First-principles data

PbAg2Se2 (I4/mmm) | PBEsol | lowest zone-center optical phonon frequency (negative if imaginary): -35.81 cm^-1 | threshold energy for strong absorption (10 per micrometer): 0.842 eV | reflectivity at 589 nm: 42.75 % | n(589 nm): 3.736 | imaginary refractive index (589 nm): 1.916 | n(193 nm): 1.553
ScMnPb (P63/mmc) | HISS (remark: doubtful; without LO-TO splitting) | highest-frequency Γ mode without LO–TO splitting: 194 cm^-1
4H-zinc(II) sulfide (P63mc), +6.75% shear strain between [1-100] and [11-20] | r2SCAN+D3(BJ) | total (electronic + ionic) dielectric constant: 8.4; vs experiment: unstrained ZnS (phase not stated): static permittivity = 8.7 (polycrystal, 298 K, DC)
Ru3As7P5 (P1) | SevenNet-l3i5 (machine-learned potential) | transverse acoustic velocity vT in polycrystalline form: 2.593 km/s | θD^el: 332.2 K
ordered TaNbGe0.5Si0.5 (P4mm) | r2SCAN | theoretical density: 10.74 g/cm3 | mean distance to the closest neighbouring atom: 2.617 angstrom | unit-cell edge length a: 3.729 angstrom | length of lattice vector c: 7.213 angstrom | mean distance between the niobium site and the 8 closest atoms: 2.682 angstrom
CdLuNO (Pmma) | HSE06 | calculated bandgap: 1.66 eV
gamma′-Pt3Al, -0.75% uniaxial strain along [111] | MEAM (force field) | lowest zone-center optical phonon frequency (negative if imaginary): 128.8 cm^-1
Cd4Cu4As3P (I4mm) | LDA | electronic DOS in a window of about ±0.4 eV centered on the Fermi energy: 0.275 states/eV per atom
Ca2PtRh3 (R-3m) | LDA | electronic DOS in a window of about ±0.2 eV centered on the Fermi energy: 0.848 states/eV per atom
L12 Pt3In, +0.8% biaxial strain in the (111) plane | r2SCAN+D3(BJ) | volume: 16.1 Å3/atom; vs experiment: unstrained Pt3In (Pm-3m): volume = 15.86 Å³/atom (diffraction)
CaLaPd2As2 (P-3m1) | r2SCAN+SOC (remark: doubtful: the average over energy may be far from the value at the Fermi level itself, and can even change the other way) | electronic DOS in a window of about ±0.2 eV centered on the Fermi energy: 0.257 states/eV per atom
AgGa3As2Se2 (P-4m2) | r2SCAN | calculated bandgap: 0.45 eV